First-principles data

DFT (PBEsol) gives BeSeO4 in I-4 (remark: without LO-TO splitting) a top zone-centre optical mode of 866 1/cm.
DFT (PBEsol) gives HfTiN2 in P-6m2 (remark: without LO-TO splitting) a top zone-centre optical mode of 691 1/cm.
PBE+D3(BJ) predicts that trigonal Te in P3221 (-1.5% uniaxial strain along [1-100]) (remark: without LO-TO splitting) has a top zone-centre optical mode of 127 1/cm. In the lab, unstrained Te (P3221) shows a highest zone-centre phonon of 142 cm⁻¹ (Raman).
DFT (LDA) predicts that ordered Sn0.5Ge0.5 in P63mc (-2.4% strain applied along the [0001] axis) (remark: without LO-TO splitting) has a top zone-centre optical mode of 244 1/cm.
DFT (PBE) gives Sr2TiSnO6 in I4/m (8 GPa) (remark: without LO-TO splitting) a top zone-centre optical mode of 805 1/cm.
DFT (PBEsol) gives CoNiAl2 in P4/mmm (6 GPa) (remark: without LO-TO splitting) a top zone-centre optical mode of 405 1/cm.
MACE-MPA-0 (machine-learned potential) gives Ti3Co3Ge2Si in P-6 (remark: without LO-TO splitting) a top zone-centre optical mode of 409 1/cm.
PET-MAD-S 1.6+D3(BJ) (machine-learned potential) gives Hf2SnO6 in P-3m1 (5 GPa) (remark: without LO-TO splitting) a top zone-centre optical mode of 614 1/cm.
r²SCAN+D4 gives wurtzite InP (remark: without LO-TO splitting) a top zone-centre optical mode of 337 1/cm. Measurements on InP (zinc blende, F-43m) find a highest zone-centre phonon of 305 cm⁻¹ (single crystal, 300 K, Raman scattering).
PET-OMat-S (machine-learned potential) gives Ag5PS4I2 in Amm2 (+1% (001) biaxial strain) (remark: without LO-TO splitting) a top zone-centre optical mode of 480 1/cm.
DFT (r2SCAN) predicts that SnPb2Si3Ge6 in P31m (-2.4% (0001) biaxial strain) (remark: without LO-TO splitting) has a top zone-centre optical mode of 368 1/cm.
DFT (PBEsol) predicts that Cu2PbGeS4 in I-4 (+2.4% (001) biaxial strain) (remark: without LO-TO splitting) has a top zone-centre optical mode of 338 1/cm.